alpha-Mg2C3, (001) slab, film 5.6 angstroms in thickness by DFT (PBEsol) => γ_surf 1.12 J m⁻²
Pd3MnCa2As4 in P-4m2, neutral antisite manganese on the palladium sublattice (4-fold site), 30-atom supercell, elemental reference states by r²SCAN+rVV10 (remark: doubtful: it includes the strain energy of another functional's geometry) => energy of formation 0.32 eV
Ag3PS4 in Pmn21, tellurium on the sulfur site (site 2 of 3), on 1 of 16 sublattice sites by DD-r²SCANH => calculated widest band gap in the vicinity of the Fermi level 2.015 eV, calculated energy gap between occupied and unoccupied states 2.015 eV [expt.: undoped Ag3PS4 (Pmn21): band gap 2.43 eV (powder, diffuse reflectance)]
YCo2Zn in R3m by PBEsol+SOC => DOS within ~0.2 eV of EF 1.041 states/eV per atom, largest local magnetic moment (spin contribution) 1.200 μB, maximum absolute m_orb over all atomic sites 0.064 μB
Nb4Co5Sb5 in I-4, neutral Sb vacancy (4-fold site), 28-atom cell by r2SCAN meta-GGA => total spin magnetic moment of the cell 1 μB, largest local magnetic moment (spin contribution) 0.256 μB
MoTiSi in Pnma, (001) slab, film 8.0 angstroms in thickness by HISS => DOS within ~0.2 eV of EF 0.369 states/eV per atom
SiO2 in P212121 by GAM => calculated widest band gap in the vicinity of the Fermi level 5.465 eV, calculated energy gap between occupied and unoccupied states 5.465 eV [expt.: SiO2 (phase not stated): band gap 9.0 eV (indirect)]
AlIn5Sb6 in P-4m2, neutral antisite antimony on the indium sublattice (site 2 of 3), 24-atom supercell, elemental reference states by DFT (PBEsol) => energy of formation 1.44 eV
B2 AlGd, (110) slab, film 5.1 angstroms in thickness by MACE-MPA-0 (machine-learned potential) => γ_surf 0.98 J m⁻²
monoclinic Y2O3 in C2/m by DFT-LDA => calculated widest band gap in the vicinity of the Fermi level 3.953 eV, calculated energy gap between occupied and unoccupied states 3.953 eV [expt.: Y2O3 (Ia-3): band gap 5.5 eV]
Rb3CrH6 in Fm-3m by DFT (PBEsol) => magnetic moment 0.30 μB per atom
AlInNSb in P3m1 by TM (remark: doubtful) => ⟨vF⟩ 4.053 10⁵ m/s
InAg2CuP2O8 in C2/m by r2SCAN meta-GGA => E_form -1.72 eV per atom
In2Al3As5 in Cm, neutral Al-on-As antisite (site 3 of 5), 30-atom cell by HSE06 hybrid DFT (remark: doubtful) => total spin magnetic moment of the cell 2 μB
CrTiCl6, 2D slab by DFT (PBEsol) => average in-plane Young's modulus of the sheet 22.83 N/m, largest local magnetic moment (spin contribution) 2.844 μB
Mo3SnS5Se3 in P3m1, neutral S vacancy (site 4 of 5), 36-atom cell, from the pure elements by vdW-DF3-opt1 (remark: doubtful: it includes the strain energy of another functional's geometry) => energy of formation -0.86 eV
Sc4Ag2CuAl in R-3m, (11-20) surface, 4.7 Å film by HSE06 hybrid DFT => electron work function 3.68 eV
K3H2Cl in P-3m1 by HISS => Hill-averaged shear modulus GH 10.16 GPa, Young's modulus (Voigt–Reuss–Hill average) 24.91 GPa, single-crystal elastic constant C11 27.23 GPa, single-crystal elastic constant C12 8.80 GPa, single-crystal elastic constant C13 9.17 GPa, single-crystal elastic constant C33 27.53 GPa
Al6IrSi2 in P-62m, (10-10) slab, film 5.8 angstroms in thickness by PET-OMat-S (machine-learned potential) => γ_surf 0.81 J m⁻²
GaZn2Ir3 in Cmmm by SevenNet-0 (machine-learned potential) => wavenumber of the lowest-lying optical phonon at the Brillouin zone centre (negative if imaginary) 47.36 cm^-1
NiO2 in P63mc, 2D slab, 4L by HSE06+D3 => energy of cleavage 0.29 J m⁻²
Zn2SrF6 in C2/m, (010) slab, film 4.0 angstroms in thickness by r2SCAN meta-GGA => calculated smallest valence-to-conduction band gap at the same k-point 5.421 eV
H8N2ClF in F-43m by vdW-DF3-opt2 => me* 0.44 mₑ
InAg3Mg2 in P-3m1, (11-20) slab, film 7.0 angstroms in thickness by DFT-LDA => calculated bandgap energy 0.00 eV
Cr23C6 in Fm-3m, Mo substituting for Cr (3-fold site), 1 in 23 by MS-B86bl => substitution energy 0.62 eV
double perovskite WCdBa2O6, mercury on the cadmium site, on 1 of 4 sublattice sites by TM (remark: doubtful: it includes the strain energy of another functional's geometry) => substitution energy 2.27 eV
HfGeN2O in Cm, antimony on the nitrogen site (next to 2 Ge and 1 Hf), on 1 of 14 sublattice sites by HSE06 hybrid DFT => calculated widest band gap in the vicinity of the Fermi level 2.748 eV, calculated energy gap between occupied and unoccupied states 2.748 eV
MgCa4 in I4/m, (110) slab, film 6.8 angstroms in thickness by HISS => electron work function 2.96 eV
TaGdO4 in P2/c, lanthanum on the tantalum site, on 1 of 4 sublattice sites by DD-r²SCANH => calculated widest band gap in the vicinity of the Fermi level 4.298 eV, calculated energy gap between occupied and unoccupied states 1.197 eV, total spin magnetic moment of the cell 26 μB, largest local magnetic moment (spin contribution) 6.951 μB
TiSiNbGe3 in C2, (100) surface, 6.4 Å film by HSE06 hybrid DFT => electron work function 4.29 eV
SnZrS3Se in Cm, bromine on the sulfur site (site 4 of 6), with 16.7% bromine by r2SCAN meta-GGA => DOS within ~0.4 eV of EF 0.168 states/eV per atom
filled beta-Mn-type Pt2Mo3N, (001) slab, film 6.8 angstroms in thickness by r2SCAN meta-GGA => γ_surf 2.82 J m⁻²